Computed values

γ-LiAlO<sub>2</sub> was studied in HSE06 hybrid DFT, where its θ<sub>D</sub> equals 701 K. In the lab, LiAlO2 (phase not stated) shows a Debye temperature of 676 K (calorimetric, low-temperature heat capacity).

TbMnO3 in Pnma was studied in LAK (remark: 4f moments left out), where its spin contribution to the Mn magnetic moment equals 3.33 μ_B. As measured, it has an ordered moment of 3.9 μB (single crystal, for Mn, 15 K, neutron diffraction).

Cu2ZnSiS4 in Pmn21 was studied in r²SCAN0, where its formation enthalpy equals -0.80 eV per atom.

Within G0W0 from PBE, chalcopyrite AgAlS<sub>2</sub> (structure from r2SCAN relaxation) is found to have a calculated smallest direct band-gap energy E<sub>g</sub>,dir of 3.20 eV. In experiments on it, the band gap is 3.13 eV (single crystal, room-temperature gap).

Within HISS, BiTeI in P3m1 (on the r2SCAN+rVV10 structure) is found to have a calculated bandgap energy of 1.86 eV. In the lab, BiTeI (P3m1) shows an optical gap of 0.39 eV (295 K, absorption).

KEuGeS4 in P21 was studied in rev-vdW-DF2, where its magnetic moment per atom equals 0.87 μB per atom.

monoclinic titanium sulfide TiS<sub>3</sub> in P2<sub>1</sub>/m was studied in rev-vdW-DF2, where its calculated smallest direct band-gap energy E<sub>g</sub>,dir equals 0.29 eV. In experiments on TiS3 (P21/m), the optical gap is 1.07 eV (at an unstated temperature, from the photocurrent's spectrum, on interconnected ribbons).

Within HSE06 hybrid DFT, tetragonal sodium indium telluride NaInTe<sub>2</sub> in I4/mcm is found to have a cell parameter a of 8.358 Å and a lattice constant c of 7.237 Å. In the lab, NaInTe2 (I4/mcm) shows a = 8.33, c = 7.27 Å.

Within r²SCAN+D4, tetragonal europium palladium silicide EuPd<sub>2</sub>Si<sub>2</sub> in I4/mmm is found to have a cell parameter a of 4.210 Å and a lattice constant c of 9.927 Å. Experiment gives EuPd2Si2 (I4/mmm) a = 4.242, c = 9.88 Å (295 K, synchrotron powder X-ray diffraction).

strontiofluorite (SrF<sub>2</sub>) was studied in PET-MAD, Reuss's bound at 300 K, on a structure that the potential relaxed and DFT didn't, where its bulk elastic modulus equals 69 GPa. As measured, SrF2 (Fm-3m) has a bulk modulus of 68.08 GPa (fluorite, 300 K, isothermal, ultrasonic pulse).

Within DFT-LDA, wulfenite (PbMoO<sub>4</sub>) in I4<sub>1</sub>/a is found to have a bulk elastic modulus of 83 GPa. When it is measured, the bulk modulus is 72.29 GPa (298 K, adiabatic, Hill average from single-crystal elastic constants, ultrasonic pulse).

Within RPBE, β-PbF<sub>2</sub> is found to have a zone-center TO phonon frequency of 68.6 cm⁻¹. Experiment gives PbF2 (Fm-3m) a zone-centre TO phonon of 102 cm⁻¹ (fluorite, infrared-active F1u mode).